r²SCAN predicts that Sr3Ca3SnS8 (R-3m) (uniaxially strained by +1.5% along [11-20]) has a volume of 26.5 A^3/atom.

r²SCAN predicts that Cr2Ta2C3 (C2/m) (biaxially strained by +2% in the (010) plane) has a volume of 11.1 A^3/atom.

PET-MAD-S 1.6 (machine-learned potential) predicts that BaPb3Te4 (Cmmm) has a volume of 37.1 A^3/atom.

GFN1-xTB (tight binding) gives InAl3P3Bi (P3m1) (P = 3 GPa) a volume of 24.7 A^3/atom.

PET-OMat-S+D3(BJ) (machine-learned potential) predicts that KNa2TlBr3Cl (Pm) has a volume of 29.6 A^3/atom.

r²SCAN gives HfP2 (P4/nmm) a volume of 16.4 A^3/atom.

PET-OMAD-S+D3(BJ) (machine-learned potential) gives sulvanite-type Cu3VTe4 (P-43m) a volume of 22.7 A^3/atom.

optB86b-vdW gives Ga2ZnGeO6 (R3) a volume of 10.0 A^3/atom.

LDA predicts that AsAt3 (R-3) (P = 3 GPa) has a volume of 33.9 A^3/atom.

rev-vdW-DF2 gives Hf2S3 (R-3m) a volume of 19.6 A^3/atom.

PET-OMAD-S (machine-learned potential) predicts that Lu2C3N6 (R-3c) (-0.8% uniaxial strain along [1-100]) has a volume of 14.8 A^3/atom. In the lab, unstrained Lu2C3N6 (R-3c) shows a volume of 15.13 Å³/atom (293 K, diffraction).

LDA predicts that Ba2LiCu (P4/mmm) has a volume of 32.2 A^3/atom.

HSE12 gives CdSe (P42/mnm) a volume of 30.3 A^3/atom. Experimentally, CdSe (P63mc) has a volume of 28.05 Å³/atom (diffraction).

LDA predicts that RbMgTlF4 (I4mm) has a volume of 15.1 A^3/atom.

SG4 predicts that wurtzite AlAs has a volume of 22.7 A^3/atom. Experimentally, AlAs (F-43m) has a volume of 22.67 Å³/atom (diffraction).

GGA-PBEsol gives ordered SrPb2Sb1.5As0.5 (Cm) a volume of 32.7 A^3/atom.

r²SCAN gives CaMnSi2O6 (R-3) a volume of 12.6 A^3/atom. When CaMnSi2O6 (C2/c) is measured, the volume is 11.65 Å³/atom (diffraction).

vdW-DF3-opt2 predicts that Ba3SeTe2 (Immm) has a volume of 40.5 A^3/atom.

rVV10 gives TaMnS4 (P2/m) a volume of 19.4 A^3/atom.

LC-ωPBE predicts that RbK2ReO4 (I-4) has a volume of 19.6 A^3/atom.

GGA-PBEsol predicts that Rh5Al (P4/mmm) has a volume of 13.4 A^3/atom.

r²SCAN gives BSi2As (I-42d) (biaxially strained by -0.75% in the (001) plane) a volume of 16.1 A^3/atom.

r²SCAN predicts that Na6OTe2 (Fm-3m) has a volume of 24.8 A^3/atom.

HSE gives BiSbV2O8 (P2) a volume of 17.3 A^3/atom.

r²SCAN gives W6SiAs (Pm-3) a volume of 15.1 A^3/atom.

GGA-PBEsol predicts that CuScO2 (C2/m) has a volume of 12.6 A^3/atom. When CuScO2 (P63/mmc) is measured, the volume is 12.77 Å³/atom (50 K, diffraction).

r²SCAN gives Ag3TiF7 (R3m) (uniaxially strained by -2% along [11-20]) a volume of 13.2 A^3/atom.

r²SCAN predicts that Cd6PtAg (Amm2) has a volume of 20.5 A^3/atom.

r²SCAN+SOC gives Cu6SnWSe7S (R3m) a volume of 22.0 A^3/atom.

mBEEF gives Mg2YSi2 (P4/mmm) (biaxially strained by +1.6% in the (001) plane) a volume of 20.5 A^3/atom.

HISS predicts that BiGa2Al3As6 (P3m1) has a volume of 24.4 A^3/atom.

PET-OMat-S (machine-learned potential) predicts that CoPdAg2In (P3m1) has a volume of 18.6 A^3/atom.